Computed values

Formula, Space group, Method, Remark, Mean electron effective mass [m_e], experiment
Sr2Pb4I11Br, Pm, r2SCAN+rVV10, -, 0.38, -
zinc-blende cadmium selenide, -, HSE, -, 0.11, "CdSe (F-43m): electron mass 0.119 m_e (film, doped, 10.5 nm, 4.2 K, cyclotron resonance)"
MgZnSe2, Pmc2_1, HSEsol, -, 0.17, -
Sr2V2O7, C2/m, r²SCAN, doubtful, 2.34, -